Calculated properties

## LaInSTe [#160]
LDA results
remark: doubtful: it includes the strain energy of another functional's geometry
formation energy from the elements: -1.23 eV per atom

## Sc3Al2InN6 [Pmm2]
GGA-PBEsol results
atomic volume: 10.5 Å³ per atom

## MgHgZn₂S₄ [#156], (0001) biaxial strain, ε = -2.4%
GGA-PBE results
elastic strain energy: 9.209 meV atom⁻¹
mean in-plane stress σ_∥ (positive = tensile): -2.699 GPa

## MgHg2CoO4 [Cm], on the lattice of MgCd2CoO4
GGA-PBEsol results
electronic DOS in a window of about ±0.4 eV centered on the Fermi energy: 0.420 states/eV per atom
largest single-site spin moment (m_max): 2.186 μ_B

## Ag₂TaSbO₆ [#148], under +5.4% shear between [11̄00] and [0001]
GGA-PBE results
elastic strain energy: 9.523 meV atom⁻¹
τ: 4.586 GPa

## ZrSiO₄ [#141], uniaxial strain ∥ [001]: -0.75%
rigid-ion Morse (force field) results
atomic volume: 10.9 Å³ per atom
experimental value: unstrained ZrSiO4 (I41/amd): volume 10.88 Å³/atom (diffraction)

## Sr₃ZrTi₂O₉ [#123], (110) biaxial strain, ε = +2%
r2SCAN+rVV10 results
theoretical band gap E_g: 2.09 eV

## cubic Cs₃AlF₆ [#225]
RPBE results
theoretical smallest valence-to-conduction band gap at the same k-point: 6.193 eV

## In₃Se₂S, sheet, +1.5% in-plane biaxial strain
HSE06@PBE results
remark: doubtful
electron affinity (EA): 4.46 eV

## LaYS₃ [#156], uniaxial strain ∥ [0001]: +1.2%
GW (G0W0@PBE) results
theoretical band gap E_g: 3.29 eV
experimental value: unstrained LaYS3 (P21/m): band gap 2.0 eV (at an unstated temperature)

## ScNbSe₄ [#187]
PBE+D3(BJ) results
remark: without LO-TO splitting
highest optical phonon frequency at Γ: 280 1/cm

## La₂TiO₅ [#62]
r2SCAN0 results
theoretical band gap E_g: 6.12 eV

## Sr₂BiTaO₆ [#25], pressurized to 2 GPa
PET-OMat-S (machine-learned potential) results
atomic volume: 16.8 Å³ per atom

## Si3GeP4SeO [P1]
GGA-PBEsol results
calculated density: 3.173 g/cm³
mean nearest-neighbour (NN) spacing: 2.080 Å
lattice parameter along the a axis: 5.899 Å
lattice parameter b: 6.138 Å
lattice constant c: 6.143 Å
mean P-site bond distance (CN = 3): 2.273 Å

## ordered Hf₀.₅Zr₀.₅S₂, sheet, uniaxial strain of +1.2% parallel to the shortest primitive vector
r²SCAN results
electron affinity (EA): 5.20 eV

## Li₂TaNbO₆ [#148]
PET-OMat-S (machine-learned potential) results
arithmetic mean of the Voigt and Reuss shear moduli: 96.00 GPa
E_Hill: 234.2 GPa
second-order elastic constant C11: 252.2 GPa
second-order elastic constant C12: 47.42 GPa
second-order elastic constant C13: 99.24 GPa
second-order elastic constant C33: 267.3 GPa

## ordered W₀.₅Mo₀.₅O₃ [#4], (001) biaxial strain, ε = -2%
PBE0@PBE results
theoretical band gap E_g: 3.41 eV

## RbLuSe₂ [#166], uniaxial strain ∥ [0001]: -3%
GGA-PBE results
lowest ω_opt(Γ) (< 0 if imaginary): 69.19 1/cm

## InSb [#123]
GGA-PBE results
electronic DOS in a window of about ±0.2 eV centered on the Fermi energy: 0.500 states/eV per atom
Fermi velocity averaged over the Fermi surface: 9.942 10⁵ m/s

## SbIn2Bi3 [P-6m2]
PET-OMAD-S (machine-learned potential) results
formation energy from the elements: 0.10 eV per atom

## H2FeO2, sheet, +1% biaxial strain in its plane
WC results
largest single-site spin moment (m_max): 3.537 μ_B
elastic strain energy: 0.326 meV atom⁻¹
average in-plane stress (tensile positive): 0.541 N/m

## InS [#12]
PBE+D3(BJ) results
atomic volume: 23.0 Å³ per atom
experimental value: InS (Pnnm): volume 23.29 Å³/atom (diffraction)

## Al₂B₃N₄P [#8]
HSE06@PBE results
theoretical band gap E_g: 0.96 eV

## alpha-quartz BeF₂ [#152], under +2.25% shear between [112̄0] and [0001]
GGA-PBE results
remark: doubtful
orientationally averaged effective hole mass (harmonic average): 6.272 m_e

## monoclinic GaAlO₃
GGA-PBE results
orientationally averaged effective hole mass (harmonic average): 4.275 m_e

## SnTe2 [Fd-3m]
LDA results
atomic volume: 29.6 Å³ per atom

## LaRhSn [#189]
GGA-PBEsol results
lattice parameter along the a axis: 7.411 Å
lattice constant c: 4.211 Å
calculated density: 8.967 g/cm³
mean nearest-neighbour (NN) spacing: 2.892 Å
experimental value: a = 7.479, c = 4.217 Å (ZrNiAl type, X-ray powder diffraction)

## VMo₂N₃ [#155]
SevenNet-l3i5 (machine-learned potential) results
lowest ω_opt(Γ) (< 0 if imaginary): 61.26 1/cm

## A15 Ta₃Sn, (001) biaxial strain, ε = +1.2%
MACE-MPA-0 (machine-learned potential) results
elastic strain energy: 5.212 meV atom⁻¹
mean in-plane stress σ_∥ (positive = tensile): 3.684 GPa

## TaNbP2 [Imm2], -1% biaxial strain in the (010) plane
PET-OMat-S (machine-learned potential) results
remark: without LO-TO splitting
highest optical phonon frequency at Γ: 388 1/cm

## TaTe₂ [#166], uniaxial strain ∥ [112̄0]: +1.5%
LDA results
atomic volume: 25.9 Å³ per atom
experimental value: unstrained TaTe2 (C2/m): volume 26.32 Å³/atom (diffraction)

## MoPI [#187]
LDA results
electronic DOS in a window of about ±0.2 eV centered on the Fermi energy: 0.798 states/eV per atom